Computed values

DFT-PBE gives BaCoSnSe₄ (I4̄) a formation energy of -0.69 eV/atom.
HSE06@PBE gives WMoTe4 (P-6m2) a theoretical band gap of 1.16 eV.
DFT (LDA) gives CdScGaC2 (P-4m2) a volume of 14.9 Å³/atom.
DFT (LDA) predicts that TiNbAlC (P6̄m2) ((0001) plane strained biaxially by -0.8%) has a density of states within about 0.2 eV of the Fermi level of 0.329 states/eV per atom, an energy relative to the unstrained cell of 2.103 meV/atom and a mean in-plane stress, positive in tension of -3.072 GPa.
MS2 predicts that TaNbSeSTe₂ (P3m1) has a density of states within about 0.4 eV of the Fermi level of 0.718 states/eV per atom.
PET-MAD-S 1.6+D3(BJ) (machine-learned potential) predicts that ordered Sc₀.₅Al₀.₅N (Cm) ((010) plane strained biaxially by -1.5%) has a volume of 11.9 Å³/atom.
Measurements on CdO (Fm-3m) find an optical gap of 2.3 eV. r²SCAN+rVV10 gives rock salt cadmium monoxide (remark: doubtful: so small a gap may close between the k-points) a theoretical band gap of 0.02 eV.
revPBE predicts that NaCaI₃ (Pnma) (remark: doubtful: it includes the strain energy of another functional's geometry) has a formation energy of -1.61 eV/atom.
DFT-PBEsol predicts that Y2O3 (P-421c) (+2.4% biaxial strain in the (110) plane, other dimensions held) has an electron effective mass of 0.51 m_e.
PET-MAD-S 1.6 (machine-learned potential) predicts that GaAlAsSb (R3m) (remark: without LO-TO splitting) has a highest zone-center phonon of 329 cm-1.
Experiment gives KLaTiO4 (P4/nmm) at ambient pressure a band gap of 4.09 eV (powder). B3LYP predicts that Ruddlesden–Popper KLaTiO₄ (2.5 GPa) has a theoretical smallest direct gap of 4.535 eV.
DFT-PBE gives B4AlSbAs4 (Cm) a shortest distance from B to its first shell of neighbours of 2.083 Å and a longest distance from B to its first shell of neighbours of 2.304 Å.
DFT-PBEsol gives Zn₄TeO₇ (F4̄3m) (remark: doubtful) a density of states within about 0.4 eV of the Fermi level of 0.048 states/eV per atom.
DFT-PBE gives DyFeB₄ (Pbam) a volume of 9.4 Å³/atom.
HSE06@PBE predicts that Cs₄ZnCl₆ (Im3̄m) (-1.5% [001] uniaxial strain) has a theoretical band gap of 5.26 eV.
Experimentally, unstrained Se (chain-structured selenium, P3121) has a highest zone-centre phonon of 236 cm⁻¹ (powder, Raman spectroscopy). PBE+D3(BJ) gives elemental selenium (Se) (P3₁21) ((0001) plane strained biaxially by +3%) (remark: without LO-TO splitting) a highest zone-center phonon of 209 cm-1.